compound & space group & case & method & remark & result & measured \\
\hline
MgTi4O8 & R-3m & +1.6% biaxial strain in the (0001) plane & r²SCAN & - & atomic volume 11.5 Å³ per atom & - \\
Mo4SSeTe6 & P3m1 & -0.8% (0001) biaxial strain & HSE & - & theoretical minimum direct band gap 0.697 eV & - \\
RuCuAl4 & P4/nmm & -2% biaxial strain in the (001) plane & PW91 & doubtful & strain energy per atom 5.951 meV per atom & - \\
Nb$_{2}$O$_{5}$ & #11 & - & PBE+D3(BJ) & - & minimum nearest-neighbour distance for Nb 1.717 Å & - \\
GaAsP$_{2}$Se$_{6}$ & #4 & (100)-plane biaxial strain: -1% & PBE0@PBE & - & theoretical band gap E$_{g}$ 1.56 eV & - \\
Ti2SnSiO8 & Pmmm & at 8 GPa & GGA-PBEsol & - & theoretical band gap E$_{g}$ 1.32 eV & - \\
TaSi$_{2}$C$_{3}$ & #44 & (001)-plane biaxial strain: +1% & rev-vdW-DF2 & - & electronic density of states near the Fermi level (within about 0.2 eV) 0.225 states/eV per atom; strain energy per atom 2.424 meV per atom; average of the two in-plane principal stresses (tension taken as positive) 3.425 GPa & - \\
BaCo$_{2}$O$_{3}$ & #65 & - & PBE+U & - & atomic volume 15.9 Å³ per atom & - \\
YGa2 & P6/mmm & - & r²SCAN & - & atomic volume 20.9 Å³ per atom & volume 21.10 Å³/atom (diffraction) \\
Ru$_{2}$RhCo & #25 & (001)-plane biaxial strain: +3% & r²SCAN & - & electronic density of states near the Fermi level (within about 0.4 eV) 1.091 states/eV per atom; max. atomic spin moment m$_{s}$ 1.918 μB & - \\
PdAuAgBi & #166 & at 20 gigapascals & DFT-LDA & - & electronic density of states near the Fermi level (within about 0.2 eV) 0.252 states/eV per atom & - \\
ScGaO$_{3}$ & #161 & keeping the ScAlO$_{3}$ lattice & GGA-PBEsol & - & CBM effective mass 0.61 m_e & - \\
CoNi3Al4 & R-3m & -1.5% biaxial strain in the (0001) plane & EAM (force field) & - & atomic volume 11.2 Å³ per atom & - \\
ScLuO$_{3}$ & #156 & at 10 gigapascals & SevenNet-0 (machine-learned potential) & - & atomic volume 11.3 Å³ per atom & - \\
Mn$_{4}$B$_{6}$O$_{15}$ & #1 & - & PBE+U & - & atomic volume 12.1 Å³ per atom & - \\
YInN2 & R-3m & - & WC & - & theoretical band gap E$_{g}$ 1.66 eV & - \\
Li$_{2}$BaGa$_{2}$ & #139 & - & SCAN & doubtful: it includes the strain energy of another functional's geometry & ΔH$_{f}$ -0.33 eV/atom & - \\
NaCrP$_{2}$S$_{7}$ & #5 & - & LAK & - & theoretical band gap E$_{g}$ 2.18 eV & - \\
Fe2PtNi & P2/m & -0.75% biaxial strain in the (001) plane & GGA-PBE & - & net magnetic moment μ 1.59 Bohr magnetons per atom & - \\
CuGaO$_{2}$ & #156 & - & SevenNet-l3i5 (machine-learned potential) & - & atomic volume 12.3 Å³ per atom & CuGaO2 (R-3m): volume 11.32 Å³/atom (diffraction) \\
Al4TeSeS2 & P3m1 & - & DFT-LDA & - & wavenumber of the lowest-lying optical phonon at the Brillouin zone centre (negative if imaginary) 24.30 1/cm & - \\
In$_{2}$TeSe & - & atomically thin sheet, biaxially strained in plane by +2% & r²SCAN & - & electron affinity 3.83 eV & - \\
Ba$_{2}$ZrPbO$_{6}$ & #123 & - & GGA-PBE & - & ΔH$_{f}$ -2.48 eV/atom & - \\
InAlS$_{3}$ & #194 & +0.5% [11$\bar{2}$0] uniaxial strain & SevenNet-l3i5 (machine-learned potential) & - & atomic volume 21.2 Å³ per atom & - \\
K$_{2}$BaSi$_{4}$ & #46 & - & GGA-PBE & - & unit-cell parameter a 10.04 Å; b lattice parameter 19.20 Å; unit cell dimension c 8.971 Å; density 2.520 g cm⁻³; average nearest-neighbor distance 2.805 Å; minimum first-shell coordination distance d$_{min}$ of Si 2.404 Å & - \\
HgCuSTe & #115 & - & MACE-MPA-0 (machine-learned potential) & - & atomic volume 26.1 Å³ per atom & - \\
Bi2TeSe & P3m1 & +2.25% biaxial strain in the (0001) plane & PBE+D3(BJ) & - & atomic volume 31.7 Å³ per atom & - \\
KNaTiF$_{6}$ & #216 & - & GGA-PBE & - & ΔH$_{f}$ -3.24 eV/atom & - \\
cubic Mn3Ga & Fm-3m & +1% biaxial strain in the (001) plane & GGA-PBE & not the ground state; doubtful & electronic density of states near the Fermi level (within about 0.2 eV) 1.051 states/eV per atom; spin polarisation near the Fermi level -27.36 % & - \\
cubic CsPbBr$_{3}$ & - & - & GGA-PBE & - & ΔH$_{f}$ -1.45 eV/atom & - \\
wurtzite CdTe & - & - & PBEsol+D3(BJ) & - & theoretical band gap E$_{g}$ 0.98 eV & CdTe (P63mc): band gap 1.47 eV (film, UV-Vis absorption) \\
AlSi2TaO8 & I-4m2 & - & DFT-LDA & - & hole conductivity effective mass (directional harmonic mean) 1.862 m_e & - \\